First-principles data

[PBEsol] Hf2ZrSe6, free-standing 2D crystal: cell length a = 3.725 Å, cell length b = 19.31 Å, out-of-plane distance between the outermost atoms = 3.155 Å
[SevenNet-l3i5 (machine-learned potential)] Pb2ZrTiO6 (space group Pmm2), neutral O vacancy (next to 2 Zr), 30-atom cell, from the pure elements: E_form = 5.22 eV
[MACE-MPA-0 (machine-learned potential)] monoclinic CdZnAl4O8 (space group Cm), neutral vacant oxygen site (Va_O) (site 2 of 8), 28-atom cell, chemical potentials of the pure elements: E_form = 5.55 eV
[AM05] monoclinic WMoTe4 (space group Cm) (remark: doubtful): average electron effective mass = 0.46 m_0
[PBE+D4] rock-salt strontium monoxide (remark: doubtful: it includes the strain energy of another functional's geometry): E_form = -2.80 eV per atom [measured: formation enthalpy = -592 kJ/mol (298 K)]
[PBE0@PBE] AlN (space group Fm-3m), (110) surface, 5.7 Å film: VBM depth below vacuum = 5.92 eV [measured: AlN (P63mc): ionisation energy = 9.5 eV (air-exposed epitaxial film, unchanged after sputter and anneal, synchrotron ARUPS)]
[HSE06] trigonal Te (space group P3121), (0001) surface, 6.0 Å film: computed band gap E_g = 0.73 eV [measured: bulk Te (P3221): band gap = 0.33 eV]
[PET-OMat-S (machine-learned potential)] orthorhombic WMo (110) surface (space group Cmme), t_film = 7.7 Å: surface formation energy = 3.22 J/m²
[PET-OMAD-S (machine-learned potential)] damiaoite (PtIn2): average volume per atom = 21.6 Å³/atom [measured: volume = 21.37 Å³/atom (diffraction)]
[revPBE] orthorhombic PdAg2 (001) surface (space group Immm), t_film = 17.3 Å: vacuum work function = 4.22 eV
[r²SCAN] CoIr2 (space group C2/c), (001) surface, 10.8 Å film (remark: doubtful: it includes the strain energy of another functional's geometry): surface formation energy = 2.16 J/m²
[PBEsol] rhombohedral NaInS2 (space group R-3m): mean high-frequency relative permittivity = 6.009, long-wavelength index of refraction (isotropic average) = 2.451